Simulation summary

Hf3OPb (Cmcm) by r2SCAN meta-GGA => longest distance from Hf to its first shell of neighbours 2.404 Å
HgSe6Sn5 (C2/m) by vdW-DF-cx => density of states within about 0.4 eV of the Fermi level 0.243 states/eV per atom
NbSe8Sn2Ti (P3m1) by DFT-LDA => energy of formation -0.62 eV per atom
TeZn (P63/mmc), started as NiAs type by r2SCAN meta-GGA => volume 23.7 Å³ per atom [measured: TeZn (F-43m): volume 28.22 Å³/atom (diffraction)]
BaO9V4 (Pmmn) by CHGNet 0.3.0 (machine-learned potential) => volume 12.6 Å³ per atom [measured: BaO9V4 (P2/c): volume 11.71 Å³/atom (200 K, diffraction)]
MgLaLuO4 (Aem2) by r2SCAN meta-GGA => lattice constant a 5.567 Å, lattice constant b 5.414 Å, lattice constant c 11.91 Å, density 7.442 g/cm³, mean distance to the nearest neighbour 2.075 Å, shortest distance from Mg to its first shell of neighbours 1.962 Å
CoFePd2 (P3m1) by SevenNet-l3i5 (machine-learned potential) => lowest optical phonon at the zone centre (negative if imaginary) 39.69 cm⁻¹
Al3Co2 (I4/mmm) by BLYP => net moment 0.20 μB per atom
Pt4S3Se7Sn (P3m1) by DFT-LDA (remark: doubtful: it includes the strain energy of another functional's geometry) => energy of formation -0.41 eV per atom
Mo3SSe7V (Pm) by r²SCAN-L => calculated band gap 0.00 eV
Au4In3Sn3 (P3m1) by PET-OMat-S (machine-learned potential) => bulk modulus 61 GPa
BCl5GeH3PSi (P21/m), at 1 GPa by DFT-LDA => calculated smallest direct gap 2.662 eV
VNbO5 (P4/nmm), +0.75% uniaxial strain along [100] by rev-vdW-DF2 => volume 13.4 Å³ per atom
As2La2Pd (P63/mmc), +3% biaxial strain in the (0001) plane by r²SCAN+rVV10 => density of states within about 0.2 eV of the Fermi level 0.088 states/eV per atom
Hg2ZnSSe2 (Cmc21) by PET-MAD-S 1.6 (machine-learned potential) => shear modulus (Hill average) 18.10 GPa, Young's modulus (Hill average) 48.87 GPa, Poisson's ratio (Hill average) 0.350, longitudinal speed of sound in a polycrystal 3.345 km/s, transverse speed of sound in a polycrystal 1.607 km/s, elastic Debye temperature 181.7 K
AlCsSe3 (Cc) by DFT (PBEsol) => hole mass (harmonic mean over directions) 1.256 m_e
LaNSc2Zn (P4/mmm) by HSE06 hybrid DFT => lowest optical phonon at the zone centre (negative if imaginary) 35.23 cm⁻¹
Al2NiRu4W (R-3m), +2.4% biaxial strain in the (10-10) plane by r²SCAN+SOC => density of states within about 0.2 eV of the Fermi level 0.679 states/eV per atom
MoRu5 (Cmmm) by r²SCAN+rVV10 => density of states within about 0.2 eV of the Fermi level 1.067 states/eV per atom
AlGaIn2Se4 (P1) by TM => mean electron mass 0.18 electron masses
GaPbBi2 (Fm-3m) by AM05 => lowest optical phonon at the zone centre (negative if imaginary) 57.03 cm⁻¹
Nb9AsO25 (P4/n), -3% uniaxial strain along [110] by PET-MAD-S 1.6 (machine-learned potential) => volume 13.3 Å³ per atom
C4Si3Ta (Amm2), at 12 GPa by GFN1-xTB (tight binding) => volume 11.2 Å³ per atom
GeP (R-3m), on the lattice of SiP by WC => density of states within about 0.2 eV of the Fermi level 0.063 states/eV per atom
Al2Ba3In4 (C2/m), at 3 GPa by HSE06 hybrid DFT => density of states within about 0.2 eV of the Fermi level 0.362 states/eV per atom
AgCl3Na2 (P-3m1) by r2SCAN meta-GGA => bulk modulus 34 GPa
Al3MnNi2 (P4/mmm) by DFT-LDA (remark: doubtful: it includes the strain energy of another functional's geometry) => energy of formation -0.49 eV per atom
ZrSnSi2O8 (I-4), +3% biaxial strain in the (001) plane, other dimensions held by HSE06+BSE => binding energy of the lowest direct exciton 0.548 eV, energy of the lowest bright exciton 3.544 eV, reflectance at 589 nm 13.08 %, refractive index at 589 nm 2.133
AsBeRb (P63/mmc) by r2SCAN meta-GGA => mean electron mass 0.37 electron masses
L12 PtNi3 (Pm-3m), +2% biaxial strain in the (111) plane by DFT (PBEsol) => orbital moment of the most magnetic element 0.026 μB, energy relative to the unstrained cell 12.45 meV/atom, mean in-plane stress, positive in tension 8.347 GPa
AsIn8N2P3Sb2 (C2) by r2SCAN meta-GGA => energy of formation -0.19 eV per atom
AsBInP (Pmn21) by r2SCAN meta-GGA => lowest optical phonon at the zone centre (negative if imaginary) 61.78 cm⁻¹